DFT results

As measured, KCoO2 (P4/nmm) has a volume of 14.36 Å³/atom (diffraction). KCoO2 (Pna21) was studied in r2SCAN meta-GGA, where its average volume per atom equals 15 Å^3/atom.

LaFeAsN (P4/nmm) was studied in r2SCAN meta-GGA, where its density equals 5.99 g/cc and its cohesive energy E<sub>c</sub> equals 4.80 eV/atom.

Hf<sub>3</sub>Pt<sub>15</sub>Sn<sub>2</sub> (P4/mmm) was studied in DFT (PBE), where its net spin moment equals 0.0 μB per atom.

Within r2SCAN meta-GGA, U2TaWN6 (C2/m) is found to have a density of 12.97 g/cc, a cohesive energy E<sub>c</sub> of 6.84 eV/atom and a N(E<sub>F</sub>) of 0.29 per eV per atom.

NaLu<sub>2</sub>TaO<sub>4</sub>F<sub>4</sub> (I-42m) was studied in DD-r²SCANH with spin-orbit coupling, where its offset of the lowest direct gap above the band gap computed with DD-r²SCANH equals 0.00 eV.

FeAl3O6 (Pc) was studied in r²SCAN+U, where its average volume per atom equals 9 Å^3/atom.

RbFe2OCl5 (P-1) was studied in r²SCAN+U, where its max. atomic moment equals 3.75 μB, its μ<sub>0M</sub> equals 0.00 T and its E(lowest non-FM order) − E(FM) equals -115 meV per magnetic atom.

Ba<sub>3</sub>(BO<sub>3</sub>)As (P6<sub>3</sub>/mmc) was studied in r²SCAN+rVV10, where its G-modulus equals 31 GPa and its modulus of elasticity equals 77 GPa.

Within r²SCAN+U, Mg4MnO5 (P-6m2) is found to have a density of 4.00 g/cc and an E<sub>hull</sub> (compound itself excluded from the hull) of 55 meV/atom.

Within r2SCAN meta-GGA, GdRhAs (I41md) is found to have a max. atomic moment of 7.06 μB, a μ<sub>0M</sub> of 0.00 T, a Fermi-level spin polarization magnitude of 0.0 % and an E(lowest non-FM order) − E(FM) of -2 meV per magnetic atom.

ZrPtSi (Pnma) (compare: mixture) was studied in PBEsol against the same mixture, where its energy above the competing phase assemblage at the GGA-PBEsol level equals -122 meV/atom.

FeCrO(PO<sub>4</sub>) (C2/c) was studied in r²SCAN+U, where its net spin moment equals 0.0 μB per atom.

NaLi<sub>2</sub>BeAlS<sub>4</sub> (C2) was studied in r²SCANh, where its formation energy per atom equals -1.4 eV/atom.

Within r²SCAN+U, CoAlO3 (C2/m) is found to have an average volume per atom of 9 Å^3/atom.

Within r2SCAN meta-GGA, LiCu<sub>3</sub>Ti<sub>2</sub>O<sub>6</sub> (C2/m) is found to have an average volume per atom of 11 Å^3/atom.

Within HSE06 hybrid DFT, ZrSnSeS<sub>2</sub> (Pnma) is found to have a calculated band gap of 1.2 eV.